Calculated properties

Compound & Space group & Case & measured & Functional & Theoretical energy gap [eV] \\
\hline
YAgSSe & P2_1, no. 4 & - & - & GGA-PBEsol & 1.0 \\
Zr3CoGe2 & Pnma, no. 62 & (1 0 0) facet, 10.6 Å thick film & - & HSE06 hybrid DFT & 0.0 \\
In5NP4 & R3m, no. 160 & (11-20) facet, 8.1 Å thick film & - & HSE06 hybrid DFT & 1.5 \\
Sb2SeTe2 & P-1, no. 2 & - & Sb2SeTe2 (alloy, R-3m): band gap = 0.38 eV (4.2 K, infrared transmission) & HISS+SOC & 0.2 \\
Mo3AsP2 & R32, no. 155 & - & - & HSE06 hybrid DFT & 0.0 \\
Y2C & - & slab cut parallel to the (11-20) plane, film thickness ~7 Å & - & HSE06 hybrid DFT & 0.0 \\
SrZnSb2 & I4/mmm, no. 139 & (1 0 0) facet, 10.9 Å thick film & - & HISS & 0.0 \\
CrIr2Ru3 & Amm2, no. 38 & - & - & v2-sregTM & 0.0 \\
SrIn8 & I4/mmm, no. 139 & - & - & r2SCAN meta-GGA & 0.0 \\
Y6As4PBi & C2/m, no. 12 & - & - & GGA-PBEsol & 0.0 \\
V4GeSiN2 & P-6m2 & (11-20) surface, 5.9 Å film & - & r²SCAN+D3(BJ)-ATM+SOC & 0.0 \\
Ti7Sn4 & R-3m, no. 166 & - & - & DFT-LDA & 0.0 \\
Au5Zn4Ge & P4/mmm, no. 123 & (1 1 0) facet, 4.5 Å thick film & - & HSE06 hybrid DFT & 0.0 \\
CaMg2Cu2 & C2/m, no. 12 & - & - & HSE06 hybrid DFT & 0.0 \\
ordered Ba0.5Ca0.5F & R-3m, no. 166 & - & - & HSE06 hybrid DFT & 0.0 \\
Rb2NaAs & P6_3/mmc, no. 194 & (11-20) facet, 10.8 Å thick film & - & HSE06 hybrid DFT & 0.5 \\